[hybrid DFT (HSE06)] Al₂In₃P₂As₃ (R3m, #160), (112̄0) surface, slab thickness = 4.1 Å: calculated E_gap = 2.53 eV
[rev-vdW-DF2] NiFe₂Se₃ (P2₁/m, #11) (remark: doubtful): calculated E_gap = 0.00 eV
[DFT (PBE)] Sn₃GeO₈ (C2/m, #12): calculated E_gap = 0.90 eV
[DFT-LDA] AlGa₂P₃ (P3m1, #156), (112̄0) surface, slab thickness = 3.9 Å: calculated E_gap = 1.95 eV
[HSE06@PBE] Mo2S3Se (C2/m), sheet, 1 layer: calculated E_gap = 2.23 eV; vs lab value: Mo2S3Se (alloy, P63/mmc): optical gap 1.79 eV (1 layer, photoluminescence)
[HSE06@PBE] beta-GaInO₃, (100) surface, slab thickness = 12.7 Å: calculated E_gap = 3.39 eV; vs lab value: bulk GaInO3 (β-Ga2O3 type, C2/m): band gap 3.3 eV (approximate)
[PBE+D3(BJ)] cubic BAs (F-43m), (110) surface, 16.9 Å film: calculated E_gap = 0.30 eV; vs lab value: BAs (cubic, F-43m): band gap 2.1 eV (single crystal, (110) face, approximate, interior of cleaved surface, p-type, possible tip-induced band bending, scanning tunnelling spectroscopy)
[DFT (PBEsol)] SnGeO₄ (P4̄2₁m, #113), (100) surface, slab thickness = 9.2 Å: calculated E_gap = 1.66 eV
[DFT-LDA] GaInS₂ (P3̄m1, #164), free-standing 2D crystal, 4 monolayers: calculated E_gap = 1.07 eV
[HSE06@PBE] Al₄GeO₈ (C2/m, #12), (001) surface, slab thickness = 7.6 Å: calculated E_gap = 3.40 eV
[PBE0@PBE] low quartz (silica), (0001) surface, slab thickness = 7.4 Å: calculated E_gap = 6.18 eV; vs lab value: bulk SiO2 (quartz, P3121): band gap 9.0 eV (approximate)
[DFT (PBEsol)] Cu₄Co, (100)-oriented film, film thickness ~7 Å, {211}-oriented with respect to the parent cubic axes, Al in place of the outermost Cu: calculated E_gap = 0.00 eV
[LDA+U] ZnMgTe₂ (Pmn2₁, #31), (100) surface, slab thickness = 8.9 Å: calculated E_gap = 2.23 eV
[HSE06@PBE] InRbTe₂ (I4/mcm, #140), (101) surface, slab thickness = 8.5 Å: calculated E_gap = 2.15 eV
[HSE06@PBE] Mg3Cd5Zn2S6Se4 (P1): calculated E_gap = 2.17 eV
[PBE+D3(BJ)] tetragonal barium tetrafluorostannate, free-standing 2D crystal, 1L nanosheet: calculated E_gap = 4.16 eV